H-phase CSTi2
functional: HSE06+D3
Debye characteristic temperature: 835 K
measured: Debye temperature 745 K (hexagonal 211 MAX phase, ceramic, 300 K, from elastic constants, ultrasonic time-of-flight)

Heusler NbNi2Sn
functional: HSE06+D3
Debye characteristic temperature: 377 K
measured: Debye temperature 206 K (calorimetric, low-temperature specific heat)